Benchmark for C4H12BN (P-1)

Volume. Calculations give 7.17 Å³/atom with r²SCAN+rVV10. Measurements give 7.75 Å³/atom (173 K, diffraction).